First-principles data

Al₄GeO₂(AsO₄)₄ (space group P1), start: r²SCAN
functional: GW (G0W0 from r2SCAN)
calculated Eg: 6.9 eV

Sm₂Bi₄O₉ (space group P2₁2₁2)
functional: r2SCAN meta-GGA
remark: 4f levels left out
calculated Eg: 1.1 eV

K₄ZnBeO₄ (space group I222)
functional: DD-r2SCANH with spin-orbit coupling
calculated Eg: 6.1 eV

TbBe₂Si₂ (space group I4/mmm)
functional: r2SCAN meta-GGA
remark: 4f levels left out
calculated Eg: 0.0 eV

Eu2TiO4 (space group I4/mmm)
functional: r2SCAN meta-GGA
calculated Eg: 0.0 eV

scheelite-type HfGeO₄
functional: HSE06 hybrid DFT
calculated Eg: 6.2 eV

LaOBr (space group P4/nmm)
functional: r2SCAN+D3
calculated Eg: 4.2 eV
experimental value: optical gap = 5.35 eV (powder, diffuse reflectance edge)

ScOI (space group R-3m)
functional: HSE06+D3
calculated Eg: 2.2 eV

HfSeS (space group F4̄3m)
functional: r2SCAN+rVV10
calculated Eg: 0.6 eV

wolframite-type ScTaO4 (space group P2/c)
functional: DD-r2SCANH with spin-orbit coupling
calculated Eg: 6.6 eV

Ca₇Ni₁₁In₂ (space group P3̄m1)
functional: DFT (PBE)
calculated Eg: 0.0 eV

PbHfF₈ (space group Cmmm)
functional: HSE06 hybrid DFT
calculated Eg: 4.4 eV

Li7Mg2Ga7O16 (space group P2/m)
functional: HSE06 hybrid DFT
calculated Eg: 5.8 eV

L12 HoAl₃
functional: r2SCAN meta-GGA
remark: 4f levels left out
calculated Eg: 0.0 eV

Zr₃Hg (space group Pm3̄m)
functional: r2SCAN meta-GGA
calculated Eg: 0.0 eV

CuI (space group Fm-3m)
functional: HSE06 hybrid DFT
calculated Eg: 0.9 eV
experimental value: CuI (γ, F-43m): band gap = 3.1 eV (direct)

NaB2AsO6 (space group Fdd2)
functional: r2SCAN meta-GGA
calculated Eg: 4.8 eV

Bi₂TeO₆ (space group Cmce)
functional: HSE06 hybrid DFT
calculated Eg: 2.8 eV

NdMgNi₂ (space group Pmma)
functional: r2SCAN meta-GGA
remark: 4f levels left out
calculated Eg: 0.0 eV

Ac3SbS3 (space group R3c)
functional: r2SCAN+rVV10
calculated Eg: 1.0 eV

Ba₄CuGaSi₂ (space group Amm2)
functional: r2SCAN+rVV10
calculated Eg: 0.0 eV

LiMg6Zn2ScO10 (space group C2/m)
functional: r2SCAN meta-GGA
calculated Eg: 4.4 eV

MgAuAs (space group F-43m)
functional: r2SCAN meta-GGA
calculated Eg: 0.0 eV

LuAlS₃ (space group Pnma)
functional: HSE06 hybrid DFT
calculated Eg: 3.8 eV